Calculated properties

DFT-r2SCAN gives α-Bi2O3 (P21/c) a volume of 17 Å³/atom. Experiment gives it a volume of 16.51 Å³/atom (diffraction).
PBE+D3(BJ) gives a freestanding sheet of 1T-titanium(IV) selenide (P-3m1) (3-layer) a cleavage energy of 0.6 J/m2.
PET-OMat-S (machine-learned potential) gives ordered Sc0.8In0.2N (R-3m) a bulk modulus of 187 GPa.
DFT-PBEsol predicts that a (110)-cut slab of PtNi2 (parent-cubic {100} orientation, thickness of about 8 Å, with replacement of the outermost platinum by gold) has a magnetic moment of 0.5 μB/atom.
DFT-r2SCAN predicts that a neutral vacant Fe site in MnFePd6 (Fm-3m) (32 atoms per supercell) has a density of states within about 0.4 eV of the Fermi level of 0.726 states/eV per atom, a spin polarisation near the Fermi level of -36.49 %, a net spin moment of the cell of 34.31 μB and a largest spin moment on one atom of 4.181 μB.
DFT-PBE predicts that the (11-20) surface of CdZnSe2 (P3m1) (4.1 Å film) (remark: doubtful: it includes the strain energy of another functional's geometry) has a surface energy of 0.2 J/m2.
DFT-PBEsol gives BaSnZr2O6 (Pmm2) a volume of 15 Å³/atom.
MACE-MPA-0+D3(BJ) (machine-learned potential) predicts that a Ta substitutional on Hf in HfSnO4 (Cmmm) (in-plane biaxial strain of -0.8%, (010)-oriented ({110} in the tetragonal setting), 1 of 4 sites doped) has a substitution energy of 2.0 eV.
RPBE predicts that the (0001) surface plane of hexagonal germanium oxide (9.6 Å slab) has an ionization potential of 8.0 eV.
DFT-PBE predicts that the (110) surface of L10 NiPt (P4/mmm) (3.8 Å film) has a surface energy of 2.0 J/m2.
DFT (LDA) predicts that the (11-20) surface plane of ordered Mg0.5Zn0.5O (R-3m) (4.5 Å slab) has an electron affinity of 4.3 eV.
DFT-PBEsol predicts that neutral C on the B site in MgBC (P-6m2) (36 atoms per supercell) has a mean outward shift of the defect site's first shell of neighbours of -0.070 Å and a largest shift of a host atom of 0.086 Å.
DFT-r2SCAN gives Zr2AsP3S12 (Pm) a mean electronic relative permittivity of 5.771 and a long-wavelength refractive index (mean over directions) of 2.402.
DFT-PBE gives a neutral vacant P site (next to 3 Mo, 1 Ta and 2 W) in TaWMo2P4 (Cm) (24 atoms per supercell, pure elements as reference) a formation energy of 3.2 eV.
AM05 predicts that TiMo3C2N2 (P3m1) has a density of states within about 0.4 eV of the Fermi level of 0.456 states/eV per atom, a spin polarisation near the Fermi level of -0.62 % and a largest spin moment on one atom of 0.090 μB.
AM05 predicts that the (11-20) surface of Ca2SbBr (P-6m2) (10.6 Å film) has a surface energy of 0.1 J/m2.